Computed values

formula	space group	system	functional	remark	result	observed
lanthanum zinc manganese oxide (La2ZnMnO6)	R-3	(10-14) slab	r2SCAN meta-GGA	-	E_vac − E_VBM 6.05 eV	-
Ca-Ni-Sn compound Ca3Ni2Sn7	Cmmm	-	r2SCAN, for the best-conducting or the mean polarisation	above a zero of ε1 at 2.19 eV that is too damped to count	energy of the lowest-lying plasmon mode for the most conducting or the mean polarization 13.52 eV	-
ZrGeTe4	Cmc21	temperature: 600, bands: hse06, carriers: holes, doping: 19	AMSET without the carriers' screening of phonons (r2SCAN's bands fitted to HSE06's, with spin-orbit coupling)	-	hole mobility at 600 K (AMSET) 62 cm2/V·s; hole drift mobility along the second-best axis at T = 600 K from AMSET 74 cm2/V·s; Fröhlich scattering fraction for holes in the impurity-free crystal at 600 K 93 %; inverse hole lifetime due to polar phonons in the impurity-free crystal at 600 K 50.0 per ps; μ_p from AMSET at 600 K and 10¹⁹ holes/cm³ 49 cm2/V·s; σ (p = 10¹⁹ cm⁻³, 600 K, AMSET) 79 S/cm	-
Ti-Sn compound Ti2Sn	P63/mmc	-	rev-vdW-DF2	-	net spin moment 0.00 μB/atom	-
Mn3WO6	R-3	-	Boltzmann equation in r2SCAN	-	wave-like tunneling fraction of the lattice thermal conductivity at 300 K calculated with r2SCAN 37.11 %; mean relative phonon linewidth at 300 K (r2SCAN) 6.9 %	-
scandium cadmium telluride (Sc6CdTe2)	Pnma	-	DFT (PBEsol)	-	bulk modulus B 71 GPa	-
CuPt-ordered In2SbAs	R3m	-	r2SCAN+rVV10	-	net spin moment 0.00 μB/atom	-
yttrium molybdenum nitride (YMoN3)	C2/c	-	G0W0 from r2SCAN	-	fast impact-ionisation onset E_onset (electrons, G0W0) 6.1 eV; calculated G0W0 band gap used for the impact ionization rates 3.13 eV; onset energy of fast impact ionization for holes (G0W0) 4.6 eV; G_0W_0 lifetime τ_e at E − E_CBM = 15 eV 0.61 fs	-
calcium iridium oxide (Ca2IrO3)	Immm	-	r2SCAN meta-GGA	-	ΔH_f -2.23 eV/atom	-
CaCuAs	P63/mmc	-	r2SCAN meta-GGA	-	largest principal value of the r2SCAN BTE lattice thermal conductivity tensor at 300 K 6.53 W m⁻¹ K⁻¹	-
Fe-Ir compound Fe5Ir3	R-3m	-	r2SCAN, with independent particles	-	film extinction coefficient at 365 nm 3.26; refractive index n of the film at 365 nm 2.41	-
massicot (PbO)	-	-	HSE06+D3	-	calculated minimum direct band gap 3.20 eV; theoretical density 10.03 g/cm3; energy relative to competing phases 10 meV atom⁻¹	density = 9.6 g/cm³ (β, orthorhombic (massicot)); PbO (P4/nmm): smallest direct gap = 2.84 eV (300 K, optical absorption)
Cu2InAlSe4	I-4	-	strained cells' levels (r2SCAN, without spin-orbit coupling)	-	conduction-band deformation potential 5.3 eV	-
ZnGa2TeSe3	P2/m	-	a photodiode's simulation (drift-diffusion, with HSE06's gap and carriers and r2SCAN+rVV10's spectrum)	-	PD bandwidth 3.04 GHz; product of 3 dB bandwidth and QE 0.85 GHz; photodiode saturation current density 683.6 A/cm²; photodiode quantum efficiency (QE) at 980 nm 28 %	-
lanthanum zinc carbide (LaZnC)	C2/m	-	phonons alone in r2SCAN, at 300 K	-	electron mean free path λ at 300 K (r2SCAN, with any SOC correction) 2.3 nm; phonon contribution to the electrical resistivity at 300 K 75.77 μΩ cm	-
Ba3Si2As4	C2/c	-	r2SCAN+rVV10	-	cell volume per atom 30.2 Å³/atom	volume = 30.00 Å³/atom (diffraction)